We ran rev-vdW-DF2 on HfSSe [P3m1] and found that its mean atomic volume is 24 A^3/atom. We ran PET-OMAD-S (machine-learned potential) on rhombohedral In2NP [R3m, no. 160] (+2% isotropic strain within the (0001) plane) and found that its mean atomic volume is 21 A^3/atom. We ran PBE on orthorhombic ordered Hf0.25Ti0.75O2 [Cmmm, no. 65] (+0.75% isotropic strain within the (010) plane) and found that its mean atomic volume is 11 A^3/atom. When orthorhombic HAlSe2 [Pnma, no. 62] is calculated with PBEsol, the mean atomic volume is 19 A^3/atom. We ran optB88-vdW on cubic Sb [Pm-3m, no. 221] and found that its mean atomic volume is 32 A^3/atom. Measurements on it find a volume of 31.55 Å³/atom (diffraction). When triclinic In2GaAlN4 [P1, no. 1] (P1 configuration, 67% heteroatomic pairs) is calculated with PBEsol, the mean atomic volume is 13 A^3/atom. When WC-type MoN [P-6m2, no. 187] (+3% isotropic strain within the (0001) plane) is calculated with PBEsol, the mean atomic volume is 10 A^3/atom. Experimentally, unstrained MoN (P63mc) has a volume of 10.01 Å³/atom (diffraction). We ran PBE+U on Pb2HfTiO6 [R3m] and found that its mean atomic volume is 14 A^3/atom. When tetragonal SnS2 [I-42d, no. 122] is calculated with PBE+D3, the mean atomic volume is 27 A^3/atom. We ran PET-OMAD-S+D3(BJ) (machine-learned potential) on monoclinic ordered MoS0.75Se1.25 [Pm, no. 6] and found that its mean atomic volume is 18 A^3/atom. When spinel MgRh2O4 [Fd-3m] (-1% biaxial strain in the (111) plane) is calculated with PBEsol, the mean atomic volume is 11 A^3/atom. In the lab, unstrained MgRh2O4 (Fd-3m) shows a volume of 11.08 Å³/atom (diffraction). When Ba4HfZr3O12 [Im-3m] is calculated with MACE-MPA-0 (machine-learned potential), the mean atomic volume is 15 A^3/atom. We ran SevenNet-l3i5 (machine-learned potential) on rhombohedral SrHfP2 [R-3m, no. 166] (under an applied pressure of 1.5 GPa) and found that its mean atomic volume is 23 A^3/atom. When A15 Nb3Sn (under an applied pressure of 6 GPa) is calculated with PET-MAD-S 1.6 (machine-learned potential), the mean atomic volume is 18 A^3/atom. In the lab, Nb3Sn (Pm-3n) at ambient pressure shows a volume of 18.64 Å³/atom (diffraction). When tetragonal Li2VSe2 [P-4m2, no. 115] is calculated with SevenNet-l3i5 (machine-learned potential), the mean atomic volume is 21 A^3/atom. When orthorhombic Ba2Eu2As2O [Cmce, no. 64] is calculated with PBE+U, the mean atomic volume is 31 A^3/atom. We ran PBE on Mo2Ru2CN3 [P3m1] (at 12 GPa) and found that its mean atomic volume is 10 A^3/atom. We ran r2SCAN on monoclinic Hf2Sb2TeSe [P21/m, no. 11] (under an applied pressure of 3 GPa) and found that its mean atomic volume is 25 A^3/atom. When alpha-Sn [Fd-3m] is calculated with PBEsol, the mean atomic volume is 35 A^3/atom. In the lab, it shows a volume of 34.19 Å³/atom (diffraction). We ran PET-MAD-S 1.6 (machine-learned potential) on VNbCP [P-6m2] (-2.4% biaxial strain in the (10-10) plane) and found that its mean atomic volume is 12 A^3/atom. We ran PET-MAD-S 1.6 (machine-learned potential) on trigonal HfTa2N3 [P-3m1, no. 164] and found that its mean atomic volume is 11 A^3/atom. We ran r2SCAN on chalcopyrite AgGaSe2 [I-42d] and found that its mean atomic volume is 25 A^3/atom. Experimentally, it has a volume of 24.26 Å³/atom (diffraction). We ran PBE+D3(BJ) on MoNbSe4 [P-6m2] (+1.6% biaxial strain in the (0001) plane) and found that its mean atomic volume is 21 A^3/atom. When rhombohedral Pb3CdSSe3 [R3m, no. 160] is calculated with PBEsol, the mean atomic volume is 26 A^3/atom.